Ag2Ta4O11 (R-3c): theory against experiment

Lattice constant a
- expt.: 6.21 Å
- calculated, r2SCAN: 6.223 Å

Band gap
- expt.: 3.9 eV (powder)
- calculated, G0W0 with spin-orbit coupling: 4.26 eV
- calculated, an optimally tuned hybrid with spin-orbit coupling: 5.69 eV
- calculated, evGW0: 4.60 eV
- calculated, r2SCAN+rVV10: 2.83 eV
- calculated, r2SCAN: 2.89 eV
- calculated, r2SCANh: 3.82 eV
- calculated, TASK: 3.64 eV
- calculated, HSE06: 4.13 eV
- calculated, DD-r2SCANH with spin-orbit coupling: 4.56 eV
- calculated, PBEsol: 2.20 eV

Lattice constant c
- expt.: 36.871 Å
- calculated, r2SCAN: 37.01 Å